Formula  Space group  Case  Functional  Remark  Result  experimental value
Hf<sub>2</sub>InN  R-3m  -  r²SCAN  -  density of states within about 0.2 eV of the Fermi energy 0.359 states/eV per atom  -
B8 BaO  -  -  HSE  -  calculated E<sub>g</sub> 3.84 eV  BaO (NaCl structure, Fm-3m): band gap = 3.98 eV (2 K, direct, at X)
Ru<sub>2</sub>NiGe<sub>2</sub>  I4mm  -  MACE-MPA-0 (machine-learned potential)  -  G<sub>H</sub> 74.73 GPa; Hill Young's modulus E<sub>H</sub> 201.3 GPa; elastic tensor component C<sub>11</sub> 304.0 GPa; elastic tensor component C<sub>12</sub> 157.1 GPa; elastic tensor component C<sub>13</sub> 173.4 GPa; elastic tensor component C<sub>33</sub> 367.2 GPa  -
CdZn<sub>3</sub>Se<sub>3</sub>Te  Imm2  -  r²SCAN  -  calculated E<sub>g</sub> 1.01 eV  -
VZrS2Se2  C2/m  -  rev-vdW-DF2  -  formation energy -1.12 eV/atom  -
Sb2S3  R-3c  -  PET-OMAD-S (machine-learned potential)  doubtful: it relaxed to a cell whose proportions differ from the given one's by over 8%  volume per atom 25.4 Å^3/atom  Sb2S3 (Pnma): volume = 24.22 Å³/atom (128 K, diffraction)
Ti<sub>7</sub>Te  Fm-3m  at 12 GPa  SevenNet-0 (machine-learned potential)  -  volume per atom 16.1 Å^3/atom  -
Lu<sub>3</sub>O  P6<sub>3</sub>/mcm  -0.8% isotropic strain within the (10-10) plane  r²SCAN  -  lattice parameter c 5.508 Å; calculated density 10.56 g/cc; nearest-neighbor distance averaged over all atoms 2.352 Å; min. Lu–1NN distance 2.339 Å; largest Lu–ligand distance in the first coordination shell 2.364 Å; strain perpendicular to the (10-10) plane 0.590 %  -
Mn<sub>3</sub>Ga<sub>5</sub>  Pmmm  -  GGA-PBEsol  -  formation energy -0.06 eV/atom  -
Pt<sub>7</sub>Pb  Fm-3m  -  GFN1-xTB (tight binding)  -  longitudinal sound velocity v<sub>l</sub> (polycrystalline) 3.174 km/s; S-wave velocity of the polycrystalline material 0.678 km/s; θ<sub>D</sub> from elastic constants 88.47 K  -
Ge4Si7C  Pm  -  r²SCAN  -  formation energy 0.17 eV/atom  -
Ag<sub>2</sub>CuSiSe<sub>4</sub>  I-42m  -  r²SCAN  -  calculated density 5.543 g/cc; nearest-neighbor distance averaged over all atoms 2.393 Å; a-axis length 5.524 Å; lattice parameter c 12.24 Å; average distance from the Cu site to its 4 nearest neighbors 2.415 Å  -